Calculated properties

PdNiSi2 in Pmc2_1, no. 26 was studied in DFT (PBEsol), where its cell volume per atom equals 13.2 Å^3/atom.
Within PBE+D3(BJ), NbWS4 in Cm, no. 8 is found to have a cell volume per atom of 17.7 Å^3/atom.
Within BLYP, CuPdSn8 in C222, no. 21 is found to have a cell volume per atom of 27.7 Å^3/atom.
As measured, WSi2 (I4/mmm) has a volume of 13.48 Å³/atom (diffraction). hexagonal WSi2 in P6422 was studied in DFT (PBE), where its cell volume per atom equals 13.6 Å^3/atom.
NbW3 in Cmmm, no. 65 was studied in DFT (PBEsol), where its cell volume per atom equals 16.1 Å^3/atom.
As measured, BP (F-43m) has a volume of 11.68 Å³/atom (diffraction). BP in Fmm2 was studied in rev-vdW-DF2, where its cell volume per atom equals 16.3 Å^3/atom.
Mg2SnSiN4 in I-4 was studied in DFT (PBE), where its cell volume per atom equals 12.5 Å^3/atom.
Experimentally, Te2GeO6 (P21/c) has a volume of 14.81 Å³/atom (293 K, diffraction). Within SevenNet-l3i5 (machine-learned potential), Te2GeO6 in P2_1/c, no. 14 is found to have a cell volume per atom of 15.6 Å^3/atom.
TiV3O8 in Cm, no. 8 was studied in DFT (PBE), where its cell volume per atom equals 11.6 Å^3/atom.
Mg2ZnSi2 in P2/c, no. 13 was studied in PET-OMAD-S (machine-learned potential), where its cell volume per atom equals 18.5 Å^3/atom.
LiCuAg6O4 in I222, no. 23 was studied in DFT (PBE), where its cell volume per atom equals 14.8 Å^3/atom.
Within rigid-ion Morse (force field), SnGeO4 in P21/c is found to have a cell volume per atom of 10.0 Å^3/atom.
Pt3Si2 in Cmcm, no. 63 was studied in MACE-MPA-0 (machine-learned potential), where its cell volume per atom equals 15.3 Å^3/atom.
Within DFT (PBE), TiMoP2 in Imm2, no. 44 is found to have a cell volume per atom of 14.8 Å^3/atom.
L12 AgAu3 in Pm-3m was studied in MACE-MPA-0 (machine-learned potential), where its cell volume per atom equals 18.0 Å^3/atom.
InSn in I-4m2 was studied in DFT (LDA), where its cell volume per atom equals 25.7 Å^3/atom.
MgZn3CdO5 in Cm was studied in DFT (PBEsol), where its cell volume per atom equals 12.5 Å^3/atom.
Experimentally, AuPb2 (I4/mcm) has a volume of 25.13 Å³/atom (diffraction). AuPb2 in I4/mcm was studied in PET-OMAD-S (machine-learned potential), where its cell volume per atom equals 25.3 Å^3/atom.
In the lab, AlAs (F-43m) shows a volume of 22.67 Å³/atom (diffraction). Within MACE-MPA-0 (machine-learned potential), zinc-blende AlAs in F-43m is found to have a cell volume per atom of 23.4 Å^3/atom.
Sn3SSe5 in Cm, no. 8 was studied in r2SCAN+D3(BJ), where its cell volume per atom equals 25.8 Å^3/atom.
Within PET-OMAD-S (machine-learned potential), TaW3C4 in Pm-3m, no. 221 is found to have a cell volume per atom of 10.4 Å^3/atom.
KLiTaNbO6 in F-43m, no. 216 was studied in SevenNet-l3i5 (machine-learned potential), where its cell volume per atom equals 12.9 Å^3/atom.
Measurements on Si3N4 (P63/m) find a volume of 10.40 Å³/atom (295 K, diffraction). Within SevenNet-0 (machine-learned potential), beta-trisilicon tetranitride is found to have a cell volume per atom of 10.6 Å^3/atom.
Pb2HfZrO6 in Imm2 was studied in MACE-MPA-0 (machine-learned potential), where its cell volume per atom equals 14.9 Å^3/atom.
Within DFT (PBE), V2Mn in P-3m1, no. 164 is found to have a cell volume per atom of 12.4 Å^3/atom.
Within DFT (PBE), ZrGe2Si3N8 in C2/m, no. 12 is found to have a cell volume per atom of 10.0 Å^3/atom.
β-H2CoO2 was studied in rev-vdW-DF2, where its cell volume per atom equals 7.7 Å^3/atom.
Within PET-OMat-S (machine-learned potential), Si5C3SnGe in Cm is found to have a cell volume per atom of 15.1 Å^3/atom.
Within DFT (r2SCAN), HfTi2VO8 in Cm, no. 8 is found to have a cell volume per atom of 12.5 Å^3/atom.
Experiment gives RbAlF4 (P4/mbm) a volume of 13.75 Å³/atom (diffraction). Within DFT (PBEsol), RbAlF4 (rubidium tetrafluoroaluminate) in P4/mbm, no. 127 is found to have a cell volume per atom of 13.8 Å^3/atom.
Within DFT (PBE), Pd4N in Pm-3m, no. 221 is found to have a cell volume per atom of 14.0 Å^3/atom.
Within DFT (LDA), Ag2PdSn in Pmmn is found to have a cell volume per atom of 16.5 Å^3/atom.